DFT results

- NdCsP4O12 (space group No. 4): DFT-r2SCAN (remark: signs depend on the cell's orientation) ions' part of the Pockels coefficient (r43) -1.26 pm/V, ions' part of the Pockels coefficient (r32) -0.65 pm/V, ions' part of the Pockels coefficient (r22) 0.05 pm/V, ions' part of the Pockels coefficient (r12) 0.16 pm/V, ions' part of the Pockels coefficient (r63) -0.16 pm/V, ions' part of the Pockels coefficient (r41) -0.16 pm/V
- rock-salt InN: DFT-r2SCAN energy above hull 169 meV/atom, cohesive energy 3.52 eV/atom, density 8.48 g/cm³; vs experiment: InN (P63mc): cohesive energy = 3.86 eV per atom (heats of formation); InN (wurtzite, P63mc): density = 6.88 g/cm³ (300 K)
- B2AsP (space group I-42d): DFT-r2SCAN mean on site force constant (B) 292 N/m, mean on site force constant (As) 329 N/m, mean on site force constant (P) 363 N/m
- ZrBa6O8 (space group No. 225), electrons: HSE06 with spin–orbit coupling Seebeck coefficient at 300 K (doping 1e+18 per cm³) -452 μV/K, Seebeck coefficient at 300 K (doping 1e+19 per cm³) -262 μV/K, Seebeck coefficient at 300 K (doping 1e+20 per cm³) -125 μV/K, Seebeck coefficient at 300 K (doping 1e+21 per cm³) -56 μV/K
- AgSbSeS (space group No. 160): r²SCAN and r²SCAN+rVV10 static dielectric constant 17
- YCuS2 (space group P212121), electrons: HSE06 with spin–orbit coupling highest power factor over relaxation time (with a coefficient of at least 100 microvolt per K, 300 K) 3.4 ×10¹⁰ W/(m K² s), highest power factor over relaxation time (with a coefficient of at least 100 microvolt per K, 600 K) 23 ×10¹⁰ W/(m K² s)
- rock-salt BaO, electrons: r²SCAN with spin–orbit coupling Seebeck coefficient at 900 K (doping 1e+18 per cm³) -658 μV/K, Seebeck coefficient at 900 K (doping 1e+19 per cm³) -460 μV/K, Seebeck coefficient at 900 K (doping 1e+20 per cm³) -266 μV/K, Seebeck coefficient at 900 K (doping 1e+21 per cm³) -100 μV/K
- SnCuLa3S7 (space group No. 173): DFT-HSE06 electronic permittivity 6.36, refractive index 2.52, birefringence 0.043, reflectance below the gap 0.187, electronic polarisability 43.4 Å³ per formula unit
- Mn2V3O8 (space group C2/m): r²SCAN+U rms displacement along one axis at 0 K (Mn) 0.045 Å, rms displacement along one axis at 0 K (V) 0.040 Å, rms displacement along one axis at 0 K (O) 0.055 Å
- CaAgBi (space group P63mc): r²SCAN+rVV10 (remark: may be too low, without LO-TO splitting) highest phonon frequency 208 cm-1
- ThAg2P2 (space group P-3m1): DFT-r2SCAN mean on site force constant (Th) 153 N/m, mean on site force constant (Ag) 49 N/m, mean on site force constant (P) 122 N/m
- MgCaGe2O6 (space group No. 15), holes: r²SCAN with spin–orbit coupling Seebeck coefficient at 600 K (doping 1e+18 per cm³) 748 μV/K, Seebeck coefficient at 600 K (doping 1e+19 per cm³) 550 μV/K, Seebeck coefficient at 600 K (doping 1e+20 per cm³) 352 μV/K, Seebeck coefficient at 600 K (doping 1e+21 per cm³) 159 μV/K
- Rb2Zr(IO3)6 (space group R-3): DFT-r2SCAN electron Frohlich coupling 7.06, hole Frohlich coupling 7.09, mean longitudinal polar phonon 40 meV
- tetragonal BaO2 (space group No. 139): DFT-HSE06 electronic permittivity 3.21, refractive index 1.79, birefringence 0.081, reflectance below the gap 0.081, electronic polarisability 5.05 Å³ per formula unit; vs experiment: refractive index = 1.775 (at 589 nm, middle principal value)
- GaZn2CuTe4 (space group No. 121): DFT-r2SCAN refractive indices for light polarised (across c) 3.077, refractive indices for light polarised (along c) 3.047
- Ca4AsNSe (space group No. 107): DFT-r2SCAN rms displacement at 298 K (Ca, c) 0.107 Å, rms displacement at 298 K (Ca, perpendicular to c) 0.118 Å, rms displacement at 298 K (As, c) 0.080 Å, rms displacement at 298 K (As, perpendicular to c) 0.100 Å, rms displacement at 298 K (N, c) 0.100 Å, rms displacement at 298 K (N, perpendicular to c) 0.074 Å
- Ga2InF9 (space group No. 150), T = 600 K: DFT-r2SCAN median free path (heat carriers) 6.6 nm, median speed (heat carriers) 2.6 km/s, median lifetime (heat carriers) 2.4 ps
- TiPt5Ga (space group P4/mmm): DFT-r2SCAN phonon-limited resistivity at 300 K 13 μΩ cm
- layered LiCoO2 (space group R-3m), at 600 K: r²SCAN+U median speed (heat carriers along the best direction) 4.3 km/s, median lifetime (heat carriers along the best direction) 1.9 ps
- 21H-SiC: DFT-r2SCAN rms displacement along one axis at 298 K (Si) 0.050 Å, rms displacement along one axis at 298 K (C) 0.054 Å
- 1T-SnSe2 (space group No. 164): r²SCAN+rVV10 and r²SCAN mean electronic permittivity 9.21; vs experiment: electronic permittivity = 10.7 (in the basal plane)
- GaBaAsO (space group No. 186), T = 600 K: DFT-r2SCAN lattice thermal conductivity (a) 3.5 W/(m K), lattice thermal conductivity (b) 3.5 W/(m K), lattice thermal conductivity (c) 1.8 W/(m K)
- ordered BaSe0.8S0.2 (space group No. 71), holes: r²SCAN with spin–orbit coupling Seebeck coefficient at 900 K (doping 1e+18 per cm³) 740 μV/K, Seebeck coefficient at 900 K (doping 1e+19 per cm³) 542 μV/K, Seebeck coefficient at 900 K (doping 1e+20 per cm³) 347 μV/K, Seebeck coefficient at 900 K (doping 1e+21 per cm³) 171 μV/K
- Zn2MgSe3 (space group No. 9), T = 300 K: DFT-r2SCAN lattice thermal conductivity 11 W/(m K), isotopically pure lattice thermal conductivity 12 W/(m K), lattice thermal conductivity in 100 nm grains 5.2 W/(m K), lattice thermal diffusivity 7.0 mm²/s, isochoric heat capacity 1.63 MJ/(m³ K), heat capacity weighted anharmonic linewidth percent of frequency 0.85; vs experiment: Zn2MgSe3 (alloy, P63mc): thermal conductivity = 2.287 W/(m K) (295 K, photopyroelectric calorimetry)
- SnMgBa (space group No. 62): DFT-r2SCAN rms displacement at 298 K (Ba, a) 0.110 Å, rms displacement at 298 K (Ba, b) 0.111 Å, rms displacement at 298 K (Ba, c) 0.129 Å, rms displacement at 298 K (Mg, a) 0.127 Å, rms displacement at 298 K (Mg, b) 0.118 Å, rms displacement at 298 K (Mg, c) 0.123 Å
- Sn2Zn3O7 (space group No. 36): DFT-r2SCAN formation energy -1.7 eV/atom
- CrSc2TeO8 (space group No. 65): r²SCAN and HSE06 static dielectric constant 22
- Cu3EuPb2Sr2O8 (space group No. 123): DFT-r2SCAN computed band gap 0.1 eV
- TlBSe3 (space group No. 9), holes: HSE06 with spin–orbit coupling Seebeck coefficient at 900 K (doping 1e+18 per cm³) 670 μV/K, Seebeck coefficient at 900 K (doping 1e+19 per cm³) 472 μV/K, Seebeck coefficient at 900 K (doping 1e+20 per cm³) 276 μV/K, Seebeck coefficient at 900 K (doping 1e+21 per cm³) 105 μV/K
- Ca2ZrO4 (space group Pbam), at 300 K: DFT-r2SCAN median free path (heat carriers) 26 nm, median speed (heat carriers) 3.8 km/s, median lifetime (heat carriers) 6.1 ps
- BaSc2(P2O7)2 (space group P-1): DFT-r2SCAN volume 14 Å³/atom
- BiBaNa (space group No. 189), electrons: r²SCAN with spin–orbit coupling (remark: The undoped crystal's own electrons and holes change the coefficient by 10 μV/K or more up to 10¹⁸ per cm³ at 900 K, and the second set's often at heavier doping and lower temperature too. Those values hang on the gap, and on giving electrons and holes the same relaxation time. r2SCAN usually makes a gap too narrow. HSE06 gives these bands a gap of 0.47 eV) Seebeck coefficient at 900 K (doping 1e+18 per cm³) -326 μV/K, Seebeck coefficient at 900 K (doping 1e+19 per cm³) -297 μV/K, Seebeck coefficient at 900 K (doping 1e+20 per cm³) -166 μV/K